With DFT-PBE, we obtain for SnTiBa2O6 (Fm-3m) an average volume per atom of 13.9 A^3/atom. With DFT-PBEsol, we obtain for InSc2YN4 (R-3m) a reciprocal of the direction-averaged inverse hole effective mass of 0.403 m0, a Hill shear modulus of 120.0 GPa, a VRH-averaged elastic modulus E of 297.8 GPa, a C11 of 370.9 GPa and a C12 of 109.0 GPa. With DFT (LDA), we obtain for Pd2Ir2GeSi3 (Pm) (remark: doubtful: it includes the strain energy of another functional's geometry) a formation energy from the elements of -0.64 eV atom⁻¹. Calculations on SnNiCu2 (Amm2) (+1% biaxial strain parallel to (001)) with SevenNet-0 (machine-learned potential) yield an energy difference ΔE with respect to the unstrained lattice of 1.186 meV atom⁻¹ and an average in-plane stress (tensile positive) of 1.357 GPa. With HSE06@PBE, we obtain for beta-quartz GeO2 a calculated band gap E_g of 5.13 eV. When GeO2 (rutile, P42/mnm) is measured, the band gap is 4.68 eV. Calculations on cubic SrTiO3 (Pm-3m) (-3.6% biaxial strain in the (110) plane) with MACE-MPA-0+D3(BJ) (machine-learned potential) yield an average volume per atom of 11.4 A^3/atom. Experimentally, unstrained SrTiO3 (Pm-3m) has a volume of 11.91 Å³/atom (diffraction). Calculations on Cr2CN (P-6m2) (+1.2% biaxial strain in the (10-10) plane) with DFT-PBEsol yield a DOS within ~0.2 eV of E_F of 0.474 states/eV per atom, an energy difference ΔE with respect to the unstrained lattice of 6.194 meV atom⁻¹ and an average in-plane stress (tensile positive) of 10.38 GPa. With PET-OMat-S (machine-learned potential), we obtain for PbSn9 (C2) a bulk modulus B_0 of 42 GPa. Calculations on Ga3AlP4 (P3m1) with DFT-PBEsol yield a m_e* of 0.29 m0. Calculations on GaSc3O6 (R3) (at the lattice parameters of In3GaO6) with PBE0 yield a calculated min. direct gap of 6.550 eV. With PBE+U, we obtain for Cr2NiP2O10 (P2_1/c) a formation energy from the elements of -2.26 eV atom⁻¹. Calculations on MoW4V3Zr2 (Cmm2) with MACE-MPA-0 (machine-learned potential) yield a frequency of the lowest Γ-point optical mode (negative values denote imaginary frequencies) of 28.10 cm^-1. Calculations on ZrSiN2O (P21) with DFT-PBE yield a Debye characteristic temperature from elastic data of 448.9 K and a reciprocal of the direction-averaged inverse hole effective mass of 2.904 m0. With PBE+D3(BJ), we obtain for Ga2TeSe (P-3m1) (+1.5% uniaxial strain along [1-100]) a strain averaged over the two transverse directions of -0.337 %. With DFT (r2SCAN), we obtain for InGa2P2As (P3m1) an average volume per atom of 22.8 A^3/atom. With DFT-PBEsol, we obtain for AuCu5Sn6 (P-3m1) (+1.5% uniaxial strain along [0001]) an average volume per atom of 19.1 A^3/atom. With DFT-PBEsol, we obtain for Sn3ZrS8 (R-3m) (+3.6% [0001] uniaxial strain, lateral dimensions fixed) a mean nearest-neighbour distance of 2.579 angstrom, a min. Zr–1NN distance of 2.598 angstrom and a longest Zr bond length in the first coordination shell of 2.598 angstrom. Calculations on vacancy-ordered double perovskite HfCs2Cl6 ((110) in-plane biaxial strain of +3%, no out-of-plane cell relaxation) with PET-OMat-S+D3(BJ) (machine-learned potential) yield an energy difference ΔE with respect to the unstrained lattice of 4.289 meV atom⁻¹ and an average in-plane stress (tensile positive) of 0.668 GPa. With DFT-PBE, we obtain for a sheet of O3Br a VBM depth below vacuum of 8.13 eV. Calculations on RuHfSnPbO6 (F-43m) with SevenNet-0 (machine-learned potential) yield a frequency of the lowest Γ-point optical mode (negative values denote imaginary frequencies) of -195.0 cm^-1. With optB88-vdW, we obtain for WHfS4 (C2/m) (remark: doubtful: it includes the strain energy of another functional's geometry) a formation energy from the elements of -1.21 eV atom⁻¹. Calculations on Ni2BaP2 (I4/mmm) (+2% biaxial strain parallel to (001)) with DFT (LDA) yield a calculated band gap E_g of 0.00 eV. In the lab, unstrained Ni2BaP2 (I4/mmm) shows a band gap of 0 eV (a metal, no gap). With WC, we obtain for ordered Mg0.5Zn0.5O (P3m1) (remark: doubtful: it includes the strain energy of another functional's geometry) an energy difference ΔE with respect to the Fmm2 phase of -15.49 meV atom⁻¹. With MACE-MPA-0 (machine-learned potential), we obtain for SnAl3 (Pm-3n) (remark: without LO-TO splitting) a top zone-centre optical mode of 308 cm^-1. Calculations on GeSiO4 (Cmmm) (+1% uniaxial strain along [010]) with DFT-PBE yield a longest Si bond length in the first coordination shell of 1.826 angstrom and a strain averaged over the two transverse directions of -0.068 %. Calculations on Ge2SbS2I3 (Cmcm) (pressure: 0.5 GPa) with rev-vdW-DF2 yield a unit cell dimension a of 4.124 angstrom, a b-axis length of 13.60 angstrom, a c of 15.68 angstrom, a density of 5.377 g/cc, a mean nearest-neighbour distance of 2.749 angstrom and a min. I–1NN distance of 3.009 angstrom. Calculations on VTa2P3 (P-6) with PET-OMat-S (machine-learned potential) yield a C44 of 62.36 GPa. Calculations on Pt2CuAl (P4/mmm) with PET-OMat-S (machine-learned potential) yield a formation energy from the elements of -0.70 eV atom⁻¹. With hybrid DFT (HSE06), we obtain for TiPS3 (R-3) (remark: doubtful: a missing or small moment may come from starting with too little spin, or none) a calculated band gap E_g of 0.00 eV. With DFT (LDA), we obtain for rock-salt CaTe (Fm-3m) a bulk modulus B_0 of 44 GPa. Experimentally, it has a bulk modulus of 42 GPa (powder). Calculations on Co3Pd (R-3m) (-0.75% biaxial strain parallel to (0001)) with PET-OMat-S (machine-learned potential) yield an average volume per atom of 12.0 A^3/atom. With optB88-vdW, we obtain for VCrS4 (P2/m) a DOS within ~0.4 eV of E_F of 0.520 states/eV per atom and a max. atomic spin moment m_s of 1.889 Bohr magnetons.